Computed values

In the lab, LiI (P63mc) shows an optical gap of 6.12 eV (film, exciton spectrum). According to r2SCAN, LiI [P63mc] has a calculated electronic band gap of 5.13 eV. When ClCs (Pm-3m) is measured, the band gap is 8.2 eV. At the GW (G0W0 from PBE) level, rock salt ClCs shows a calculated electronic band gap of 7.65 eV. According to PBE0@PBE, AlBN2 [R3m] (+1% uniaxial strain along [0001]) has a calculated electronic band gap of 5.04 eV. Experimentally, unstrained Pt (Fm-3m) has a band gap of 0 eV (a metal, no gap). According to LDA, Pt [Fm-3m] (+2.4% biaxial strain in the (001) plane) has a calculated electronic band gap of 0.00 eV. At the HSE06@PBE level, K2MgF4 [I4/mmm] shows a calculated electronic band gap of 8.91 eV. According to PBE, Cu2PtW [P4/mmm] (on the lattice of WMo2Pt) has a calculated electronic band gap of 0.00 eV. At the HSE06@PBE level, GaN2Y [P3m1] (-0.75% biaxial strain in the (11-20) plane) shows a calculated electronic band gap of 1.96 eV. According to r2SCAN+rVV10, ordered In0.5Al0.5P0.5As0.5 [P3m1] (-0.75% biaxial strain in the (0001) plane) has a calculated electronic band gap of 1.71 eV. Experimentally, unstrained Mg2Sn (Fm-3m) has a band gap of 0.36 eV (indirect). According to optB88-vdW, antifluorite Mg2Sn [Fm-3m] (+3% biaxial strain in the (001) plane) has a calculated electronic band gap of 0.00 eV. Measurements on AlN (adamantine, P63mc) at ambient pressure find a band gap of 6.2 eV (300 K). According to PBE0, AlN (at 5 GPa) has a calculated electronic band gap of 6.50 eV. In experiments on CaSe (Fm-3m), the band gap is 3.85 eV. According to r2SCAN, NaCl-type CaSe has a calculated electronic band gap of 2.54 eV. At the SCAN level, TiTaCN [P4/mmm] (on the lattice of HfTaCN) shows a calculated electronic band gap of 0.00 eV. As measured, unstrained Re (P63/mmc) has a band gap of 0 eV (a metal, no gap). According to PBEsol, hexagonal close-packed Re (+3% biaxial strain in the (10-10) plane) has a calculated electronic band gap of 0.00 eV. According to HSE06@PBE, CdSSe2Zn2 [I-4m2] has a calculated electronic band gap of 2.08 eV. Measurements on RbBiS2 (R-3m) find a band gap of 1.36 eV (300 K, thermal gap). According to GW (G0W0 from PBE), RbBiS2 [R-3m] has a calculated electronic band gap of 2.13 eV. When AlGa2N3 (alloy, P63mc) is measured, the band gap is 4.09 eV (film, photoluminescence peak). At the PBEsol+D3 level, AlGa2N3 [I-4m2] shows a calculated electronic band gap of 2.49 eV. As measured, unstrained SiO2 (P42/mnm) has an optical gap of 8.75 eV (single crystal, 290 K, optical absorption threshold). At the GW (G0W0 from PBE) level, stishovite (SiO2) [P42/mnm] (+1% uniaxial strain along [100]) shows a calculated electronic band gap of 8.32 eV. In experiments on AlGaO3 (alloy, R-3c), the band gap is 6.45 eV (film, XPS energy-loss onset). According to HSE06@PBE, AlGaO3 [R3m] has a calculated electronic band gap of 3.64 eV. As measured, PbS (Fm-3m) has a band gap of 0.42 eV (NaCl type, 300 K, direct). According to GW (G0W0 from LDA), rock salt PbS has a calculated electronic band gap of 0.62 eV. In experiments on H2Lu (Fm-3m), the band gap is 0 eV (cubic fluorite, metallic, no gap). According to revPBE, cubic H2Lu has a calculated electronic band gap of 0.00 eV. At the revPBE level, B2 ScAg [Pm-3m] (at 7.5 GPa) shows a calculated electronic band gap of 0.00 eV. In experiments on GaP (F-43m), the band gap is 2.26 eV (zinc blende, indirect). According to GW (G0W0 from PBE), GaP has a calculated electronic band gap of 2.07 eV. In the lab, ClLi (Fm-3m) shows a band gap of 9.5 eV (NaCl structure, approximate value). According to HSE06@PBE, rock salt ClLi has a calculated electronic band gap of 7.88 eV. According to HSE06@PBE, defect chalcopyrite ZnGa2S4 [I-4] (on the lattice of CdGa2S4) has a calculated electronic band gap of 3.07 eV. At the LDA (VWN) level, CsCl-type AlRh shows a calculated electronic band gap of 0.00 eV. Measurements on unstrained CSi (β, sphalerite, F-43m) find a band gap of 2.3 eV (298 K). According to HSE06@PBE, 3C-CSi (+3% biaxial strain in the (110) plane) has a calculated electronic band gap of 2.04 eV. At the GW (G0W0 from PBEsol) level, ClLaO [P4/nmm] (at 4.5 GPa) shows a calculated electronic band gap of 6.08 eV. Experiment gives ZnS (P63mc) a band gap of 3.91 eV (2H, 2 K, gap at Gamma). According to HSE03, wurtzite ZnS [P63mc] has a calculated electronic band gap of 3.32 eV. As measured, ZnTe (F-43m) has a band gap of 2.28 eV (298 K). At the PBEsol level, ZnTe [F-43m] shows a calculated electronic band gap of 1.25 eV. At the PBE level, CuIr [P-6m2] shows a calculated electronic band gap of 0.00 eV. At the HSE06@PBE level, Al2MgO4 spinel (-3% uniaxial strain along [001]) shows a calculated electronic band gap of 7.13 eV. At the HSE06@PBE level, T2-Al2C2Mg (at 8 GPa) shows a calculated electronic band gap of 2.53 eV.